Calculated properties

wurtzite-kesterite CZSiS, +1.5% biaxial strain in (001), no Poisson relaxation | BEEF-vdW | computed band gap: 1.69 eV [expt.: unstrained Cu2ZnSiS4 (α): band gap = 3.0 eV (approximate value)]
ScZrN2 (P4/mmm), -1% uniaxial strain along [110] | HSE06 | computed band gap: 0.00 eV
CsK4CuO2Se (P4/mmm) | HISS | computed band gap: 3.10 eV
rhombohedral Te2P2S (R-3m, No. 166) | rVV10 | computed band gap: 0.39 eV
AgNi2Cu3 (P6/mmm) | HSE06 | computed band gap: 0.00 eV
rhombohedral ScNiF6 (R-3, No. 148), 6 GPa | PBEsol | computed band gap: 0.00 eV
MnAl (Pm-3m) | optB88-vdW+SOC | computed band gap: 0.00 eV
tetragonal Ba3Sc2Cu2O5S2 (I4/mmm, No. 139), ε = -2.25% along [001], all other strain components zero | PBEsol | computed band gap: 1.57 eV [expt.: unstrained Ba3Sc2Cu2O5S2 (I4/mmm): band gap = 3.27 eV (powder, diffuse reflectance)]
orthorhombic ordered In0.2Ga0.8N (Imm2, No. 44) | HLE16 | computed band gap: 1.79 eV [expt.: In0.2Ga0.8N (alloy, P63mc): band gap = 2.58 eV (film, 51 nm, band-edge photoluminescence peak)]
Ir3In (Pm-3m), on the lattice of Pt3In | sX-LDA | computed band gap: 0.00 eV
trigonal Sb2Al2N3P (P3m1, No. 156) | LDA | computed band gap: 0.00 eV
rhombohedral HgSc4As4Se (R3m, No. 160) | LDA | computed band gap: 1.21 eV
cubic ordered Al0.25In0.75P (P-43m, No. 215), -3% uniaxial deformation along [111] | PBEsol | computed band gap: 1.10 eV [expt.: Al0.25In0.75P (alloy, P63mc): band gap = 2.05 eV (nanostructure, 300 K, cathodoluminescence)]
WAg5 (R32) | TASK | computed band gap: 0.00 eV
Ni2Ge (P63/mmc), +1% biaxial strain in the (11-20) plane, other dimensions held | PBEsol | computed band gap: 0.00 eV
Al2BP2As (P3m1), -1% biaxial strain in the (10-10) plane | evGW0@r2SCAN | computed band gap: 1.84 eV